{"formula": "orthorhombic Al₃Zr₂", "sg": "Fdd2, No. 43", "xc": "HSE12s", "theoretical band gap [eV]": 0.0}
{"formula": "orthorhombic CuSn₂Te₃", "sg": "Immm, No. 71", "case": "using the AgSn₂Te₃ cell parameters", "xc": "DFT (r2SCAN)", "theoretical band gap [eV]": 0.0}
{"formula": "orthorhombic Al₅LuNi₂", "sg": "Immm, No. 71", "xc": "DFT (r2SCAN)", "theoretical band gap [eV]": 0.0}
{"formula": "hexagonal CuPtSr₂", "sg": "P6₃/mmc, No. 194", "case": "(0001) biaxial strain, ε = -1.5%", "xc": "hybrid DFT (HSE06)", "theoretical band gap [eV]": 0.0}
{"formula": "ZrTiO4", "sg": "P-421m", "case": "-1% uniaxial strain along [001]", "xc": "RS-DDH", "theoretical band gap [eV]": 3.9, "observed": "unstrained ZrTiO4 (alloy, Pbcn): band gap 3.65 eV (diffuse reflectance at room temperature)"}
{"formula": "rhombohedral BeCd₄STe₄", "sg": "R3m, No. 160", "xc": "hybrid DFT (HSE06)", "theoretical band gap [eV]": 1.3}
{"formula": "tetragonal Ba₂LuO₆Ru", "sg": "P4/mmm, No. 123", "xc": "vdW-DF2", "theoretical band gap [eV]": 0.0}
{"formula": "trigonal Bi₃Sb₂ScSe₉", "sg": "P3m1, No. 156", "xc": "vdW-DF-C09", "theoretical band gap [eV]": 0.4}
{"formula": "Ba2TiPbO6", "sg": "P4/mmm", "xc": "hybrid DFT (HSE06)", "theoretical band gap [eV]": 1.0}
{"formula": "tetragonal Pd₅Ti₃", "sg": "P4/mmm, No. 123", "case": "uniaxially strained by -1.2% along [100]", "xc": "HSE03", "theoretical band gap [eV]": 0.0}
{"formula": "trigonal BiO₆Ru₂", "sg": "P3̄1m, No. 162", "case": "(0001) biaxial strain, ε = +2%", "xc": "LAK", "theoretical band gap [eV]": 0.0}
{"formula": "Li3Y3Pd2PtSi3", "sg": "Cc", "xc": "hybrid DFT (HSE06)", "theoretical band gap [eV]": 1.0}
{"formula": "MgHg2ZnTe4", "sg": "P-4m2", "case": "+1% uniaxial strain along [001], other dimensions held", "xc": "DFT (r2SCAN)", "theoretical band gap [eV]": 0.7}
{"formula": "WRu", "sg": "Pm-3m", "xc": "hybrid DFT (HSE06)", "theoretical band gap [eV]": 0.0, "observed": "WRu (phase not stated): band gap 0 eV (a metal, no gap)"}
{"formula": "CaTiF6", "sg": "Fm-3m", "xc": "hybrid DFT (HSE06)", "theoretical band gap [eV]": 7.0}
{"formula": "monoclinic Ca₂S₄Si", "sg": "P2₁/m, No. 11", "case": "using the Sr₂SiS₄ cell parameters", "xc": "DD-r²SCANH", "theoretical band gap [eV]": 4.5}
{"formula": "trigonal CrMoP₂", "sg": "P3̄m1, No. 164", "xc": "rev-vdW-DF2", "theoretical band gap [eV]": 0.0}
{"formula": "monoclinic O₃PbSn", "sg": "C2/m, No. 12", "case": "(001) biaxial strain, ε = -1.5%", "xc": "revPBE0", "theoretical band gap [eV]": 3.7, "observed": "unstrained O3PbSn (Fd-3m): band gap 2.8 eV (powder, UV-vis diffuse reflectance)"}
{"formula": "Y2S2Te", "sg": "I4/mmm", "case": "on the lattice of Pr2S2Te", "xc": "hybrid DFT (HSE06)", "theoretical band gap [eV]": 1.4}
{"formula": "β-Cr₂O₇P₂", "xc": "hybrid DFT (HSE06)", "theoretical band gap [eV]": 3.8}
{"formula": "tetragonal CuMg₂Ru", "sg": "P4/mmm, No. 123", "case": "(110) biaxial strain, ε = +3%", "xc": "PBEsol+DMFT", "theoretical band gap [eV]": 0.0}
{"formula": "tetragonal PdSb₃Sr", "sg": "I4mm, No. 107", "xc": "PBEsol+DMFT", "theoretical band gap [eV]": 0.0}
{"formula": "trigonal Co₃Cu₅Ru₄", "sg": "P3m1, No. 156", "xc": "DFT (PBEsol)", "theoretical band gap [eV]": 0.0}
{"formula": "tetragonal AgSc₄Zr", "sg": "P4/mmm, No. 123", "case": "(001) biaxial strain, ε = +1.6%", "xc": "hybrid DFT (HSE06)", "theoretical band gap [eV]": 0.0}
{"formula": "trigonal LaO₆PtSb", "sg": "P312, No. 149", "case": "(101̄0) biaxial strain, ε = -2.4%", "xc": "hybrid DFT (HSE06)", "theoretical band gap [eV]": 4.2}
{"formula": "C6H11AuCl2S3", "sg": "P212121", "case": "+1% uniaxial strain along [001]", "xc": "r²SCAN+D3(BJ)-ATM", "theoretical band gap [eV]": 3.6}
{"formula": "Si4CSn3", "sg": "Pmm2", "case": "-1% biaxial strain in the (001) plane", "xc": "SCAN", "theoretical band gap [eV]": 0.0}
{"formula": "rhombohedral FeLiLu₂O₆", "sg": "R3̄, No. 148", "case": "ferromagnetic alignment", "xc": "hybrid DFT (HSE06)", "theoretical band gap [eV]": 2.4}
{"formula": "tetragonal Ag₄Bi₃Cd₄Sb", "sg": "I4mm, No. 107", "case": "using the Mg₄Ag₄Bi₃Sb cell parameters", "xc": "DFT-LDA", "theoretical band gap [eV]": 0.0}
{"formula": "C6H8B2O4", "sg": "P-1", "xc": "DD-r²SCANH", "theoretical band gap [eV]": 5.7}
{"formula": "cubic Fe₇InN₂", "sg": "Fm3̄m, No. 225", "case": "(001) biaxial strain, ε = +0.75%", "xc": "DFT (r2SCAN)", "theoretical band gap [eV]": 0.0}
{"formula": "Bi2O2Te", "sg": "I4/mmm", "case": "+0.5% uniaxial strain along [110]", "xc": "MN12-SX", "theoretical band gap [eV]": 0.5}